In experiments on Bi2Te3 (R-3m), the band gap is 0.13 eV (trigonal). At the r²SCAN+rVV10, corrected for spin-orbit coupling level, rhombohedral bismuth telluride (R-3m) shows a calculated band gap of 0.1 eV.

When Li2ZnSnSe4 (Pc) is measured, the band gap is 2.0 eV (powder, diffuse reflectance). At the DD-RSH-CAM with spin-orbit coupling level, wurtz-kesterite Li2ZnSnSe4 (r2SCAN-optimized structure) shows a calculated band gap of 3.1 eV.